Calculated properties

- PbFCl-type BaFI: LDA mean atomic volume 26.7 Å3/atom [lab value: volume = 28.74 Å³/atom (diffraction)]
- lithium aluminum selenide (space group No. 115): vdW-DF-C09 formation energy per atom -1.10 eV atom⁻¹